First-principles data

[PBE+D3(BJ)] MoSTe (P3m1, no. 156), ε_biax = +1% in the (0001) plane, all other strains zero: density of states within about 0.4 eV of the Fermi level = 0.110 states/eV per atom, energy relative to the unstrained cell = 2.443 meV/atom, mean in-plane stress, positive in tension = 2.080 GPa
[GGA-PBEsol] TiAlN2 (P4/mmm): elastic Debye temperature = 1020 K
[PBE+D3(BJ)] ZrTiSe4 (P2/m), -0.75% biaxial strain in the (100) plane: volume = 22 Å³/atom; vs experiment: unstrained ZrTiSe4 (P2/m): volume = 23.13 Å³/atom (diffraction)
[r²SCAN] SnGe (P63mc, no. 186), uniaxial [0001] strain of -1.2%: density of states within about 0.2 eV of the Fermi level = 0.018 states/eV per atom, energy relative to the unstrained cell = 1.546 meV/atom, uniaxial stress, positive in tension = -1.421 GPa
[PET-OMAD-S+D3(BJ) (machine-learned potential)] GaInS2 (R3m, no. 160): lowest optical phonon at the zone centre (negative if imaginary) = 45.40 cm⁻¹
[GGA-PBEsol] WP2 (C2/m), -1.6% uniaxial strain along [010]: lattice constant a = 8.478 Å, lattice constant b = 3.101 Å, lattice constant c = 7.484 Å, density = 9.501 g/cm³, mean distance to the nearest neighbour = 2.378 Å, shortest distance from P to its first shell of neighbours = 2.188 Å; vs experiment: WP2 (alpha, monoclinic OsGe2-type, C2/m): a = 8.49, b = 3.162, c = 7.456 Å (single crystal, single-crystal X-ray diffraction, on the paper's own axes); unstrained WP2 (α, C2/m): density = 9.3 g/cm³
[PET-OMat-S (machine-learned potential)] IrTa3O8 (P2/m, no. 10) (remark: without LO-TO splitting): top optical phonon = 716 cm-1
[SevenNet-l3i5+D3(BJ) (machine-learned potential)] TaPb2LaO6 (R-3, no. 148): shear modulus (Hill average) = 34.79 GPa, Young's modulus (Hill average) = 93.61 GPa, elastic constant C11 = 157.7 GPa, elastic constant C12 = 98.31 GPa, elastic constant C13 = 67.32 GPa, elastic constant C33 = 137.9 GPa
[EAM (force field)] MoWTa (Fmm2, no. 42), uniaxial [100] strain of -1.5%: volume = 16 Å³/atom
[GGA-PBEsol] YKS2 (R-3m, no. 166): hole mass (harmonic mean over directions) = 0.539 m_e
[GGA-PBE] Si2CGe (Cm, no. 8) (remark: doubtful: it includes the strain energy of another functional's geometry): energy of formation = 0.2 eV/atom
[PET-OMat-S (machine-learned potential)] Zr3Mg (Pm-3m): energy of formation = 0.0 eV/atom